Computed values

VSb4 (C2/c, No. 15) | HSE06 (remark: doubtful: it relaxed to a cell whose proportions differ from the given one's by over 8%) | average volume per atom: 29.0 Å³/atom
Mo3Rh2Cu3 (P-4m2, No. 115) | HSE06 | computed VBM–CBM gap: 0.00 eV
Li2InGaO4 (I-4) | PBEsol (remark: without LO-TO splitting) | highest Γ-point phonon frequency: 640 cm⁻¹
magnesium oxide, +1.5% strain applied along the [111] axis | WC | average volume per atom: 9.5 Å³/atom; vs experiment: unstrained MgO (Fm-3m): volume = 9.34 Å³/atom (296 K, diffraction)
Ba2YZrO6 (C2/m, No. 12) | HSE06 | lowest zone-center optical phonon frequency (negative if imaginary): 30.68 cm⁻¹
NbV4Ge (Cmmm, No. 65) | OFR2 | computed VBM–CBM gap: 0.00 eV
SrB2Te4 (Cccm) | LDA (remark: doubtful: it includes the strain energy of another functional's geometry) | formation energy: -0.23 eV atom⁻¹
Sr2Cu2InSi (P4mm, No. 99) | PET-OMat-S (machine-learned potential) | elastic stiffness constant C44: 18.67 GPa | Poisson's ratio (Voigt–Reuss–Hill average): 0.277 | longitudinal sound velocity v_l (polycrystalline): 3.678 km s⁻¹ | aggregate shear-wave velocity V_S: 2.043 km s⁻¹ | Debye characteristic temperature from elastic data: 233.6 K
La5YAu4Ag2 (I4mm, No. 107) | LDA | DOS near E_F (about ±0.4 eV): 0.971 states/eV per atom
MnFeIr2 (I-4m2, No. 119) | HSE06 | average volume per atom: 13.9 Å³/atom
TiCd2 (P6/mmm, No. 191) | HSE06 | computed VBM–CBM gap: 0.00 eV
Ga3AsS2 (Immm) | PBEsol | DOS near E_F (about ±0.2 eV): 0.253 states/eV per atom | Voigt–Reuss–Hill shear modulus: 43.66 GPa | Young's modulus (Voigt–Reuss–Hill average): 110.8 GPa | Poisson's ratio (Voigt–Reuss–Hill average): 0.270 | longitudinal sound velocity v_l (polycrystalline): 5.044 km s⁻¹ | aggregate shear-wave velocity V_S: 2.833 km s⁻¹